## Sr17Ti14O45 (space group Pmm2)
r2SCAN+U results
atomic volume: 13 A^3/atom

## CdAg2SiO4 (space group Pc)
r²SCAN results
atomic volume: 14 A^3/atom

## MoS4 (space group I4/mcm)
r2SCAN+rVV10 results
atomic volume: 21 A^3/atom

## Cs2GeSe3 (space group C2/m)
HSE results
atomic volume: 40 A^3/atom

## BaLiTeF (space group P4/nmm)
r2SCAN+rVV10 results
atomic volume: 24 A^3/atom

## Mn5V3Si16 (space group Fmmm)
r²SCAN results
atomic volume: 12 A^3/atom

## Cu2CaO4 (space group Pbcm)
HSE results
atomic volume: 12 A^3/atom

## TiO2 (space group P321)
GGA-PBEsol results
atomic volume: 10 A^3/atom
measured: TiO2 (P42/mnm): volume 10.40 Å³/atom (diffraction)

## Ga2Zn3RhNi6 (space group P1)
r²SCAN results
atomic volume: 12 A^3/atom

## Li2HgIn2S5 (space group Cm)
r²SCAN results
atomic volume: 23 A^3/atom

## Ru2In3 (space group I4/mmm)
r2SCAN+rVV10 results
atomic volume: 17 A^3/atom

## Rb11SbTe4 (space group I4/m)
r2SCAN+rVV10 results
atomic volume: 48 A^3/atom

## Ti4O5 (space group I4/m)
GGA-PBEsol results
atomic volume: 10 A^3/atom

## AlPd2Ge (space group P21/m)
r²SCAN results
atomic volume: 16 A^3/atom

## Ba3V2O8 (space group R-3m)
r²SCAN results
atomic volume: 16 A^3/atom
measured: volume 15.70 Å³/atom (diffraction)

## Pb3Zr5O (space group P63/mcm)
r²SCAN results
atomic volume: 21 A^3/atom

## BiYO2Cl2 (space group Pmm2)
PBE0 results
atomic volume: 20 A^3/atom

## BeAg2SiSe2S2 (space group Pc)
r2SCAN+rVV10 results
atomic volume: 21 A^3/atom

## rock salt BaO (space group Fm-3m)
r²SCAN results
atomic volume: 21 A^3/atom

## ZnPt2Ir2 (space group R-3m)
LDA results
atomic volume: 14 A^3/atom

## Fe8Sm9Ge12O48 (space group C2)
r²SCAN results
atomic volume: 13 A^3/atom

## TiAl13O7N9 (space group Pm)
r²SCAN results
atomic volume: 10 A^3/atom

## SbBO3 (space group P21/c)
r²SCAN results
atomic volume: 15 A^3/atom

## ZnLiNaSiTe4 (space group I-4)
HSE results
atomic volume: 31 A^3/atom